## Ba2TaRuO6 [P4/mmm]
MACE-MPA-0 (machine-learned potential) results
mean atomic volume: 14.0 Å³/atom

## CdMnTi2O6 [R3], +0.75% biaxial strain in the (0001) plane
PBE results
mean atomic volume: 11.6 Å³/atom

## Y2SiWO8 [I-4]
MACE-MPA-0 (machine-learned potential) results
mean atomic volume: 12.1 Å³/atom

## InBP2 [C2/m]
PBE results
mean atomic volume: 17.2 Å³/atom

## TiWCo4 [F-43m], +0.75% biaxial strain in the (111) plane
EAM (force field) results
mean atomic volume: 13.0 Å³/atom

## TiMo2ReS8 [Imm2]
optB88-vdW results
mean atomic volume: 18.2 Å³/atom

## ordered Zr0.75Ti0.25N [R-3m], -3% biaxial strain in the (0001) plane
PBEsol results
mean atomic volume: 10.8 Å³/atom

## MnFe3 [Cmmm]
SevenNet-0 (machine-learned potential) results
mean atomic volume: 10.8 Å³/atom

## Hg6ZnS7 [I-4m2]
LDA results
mean atomic volume: 23.9 Å³/atom

## In2Al5As7 [I-4m2]
PET-MAD-S 1.6 (machine-learned potential) results
mean atomic volume: 24.4 Å³/atom

## LiPt3 [Pm-3m]
MACE-MPA-0 (machine-learned potential) results
mean atomic volume: 14.4 Å³/atom

## K4ZnAsP [R3m], +1.5% uniaxial strain along [11-20]
r²SCAN results
mean atomic volume: 35.6 Å³/atom

## AgCu2In [P3m1]
vdW-DF-cx results
mean atomic volume: 16.0 Å³/atom

## ordered Sn0.5Ge0.25Si0.25O2 [Cmm2]
PBEsol results
mean atomic volume: 10.3 Å³/atom

## KMgSb [P4/nmm], -1.5% biaxial strain in the (110) plane
r2SCAN+D4 results
mean atomic volume: 30.9 Å³/atom
measured: unstrained KMgSb (P4/nmm): volume = 31.65 Å³/atom (diffraction)

## CdSc2Te4 [I-4], -4.5% uniaxial strain along [001]
PET-OMat-S (machine-learned potential) results
mean atomic volume: 37.5 Å³/atom